r²SCAN gives TiFeF6 [P-1] (in the MnTiF6 lattice) a largest on-site spin moment of 3.830 μB.
PBEsol predicts that TiRhCuGa [F-43m] has a mean density of states in a window of roughly ±0.2 eV centred on EF of 0.806 states/eV per atom and a mean magnitude of the group velocity on the Fermi surface of 2.805 10⁵ m/s.
r²SCAN+D3(BJ)-ATM predicts that K2Li2HfSe4 [C2/m] (remark: doubtful) has a hole effective mass mh* harmonically averaged over directions of 0.590 m_e.
PBEsol predicts that PdZnSb2 [P-3m1] has a ρ0λ averaged over transport directions of 13.44 10⁻¹⁶ Ω m², an in-plane ρλ product of 12.44 10⁻¹⁶ Ω m², a c-axis resistivity–mean free path product of 16.02 10⁻¹⁶ Ω m², a polycrystalline Poisson's ratio ν (Hill average) of 0.347, a polycrystalline longitudinal sound velocity of 3.904 km s⁻¹ and a polycrystalline transverse sound velocity of 1.889 km s⁻¹.
MACE-MPA-0 (machine-learned potential) predicts that SnMg [Pm-3m] has a V/N of 24 Å³/atom.
HSE06+D3 gives sulfur dioxide [P1] (at 0.5 GPa) a calculated band gap of 4.4 eV.
PET-OMAD-S (machine-learned potential) gives silicon carbide [P-6m2] a V/N of 9 Å³/atom. Experimentally, SiC (R3m) has a volume of 10.33 Å³/atom (diffraction).
PET-MAD-S 1.6 (machine-learned potential) predicts that Al4NPAs2 [Amm2] has a V/N of 19 Å³/atom.
r²SCAN predicts that V2CN [P-6m2] has a V/N of 10 Å³/atom.
PET-OMat-S (machine-learned potential) gives PbZnLiNaSe4 [Pc] a frequency of the lowest Γ-point optical mode (negative values denote imaginary frequencies) of 34.99 cm^-1.
rVV10 predicts that Tl2Ga2S3Te [P3m1] (at 0.5 GPa) has a V/N of 28 Å³/atom.
SevenNet-0 (machine-learned potential) gives Sc3PdGa3Ge2 [P-62m] a V/N of 18 Å³/atom.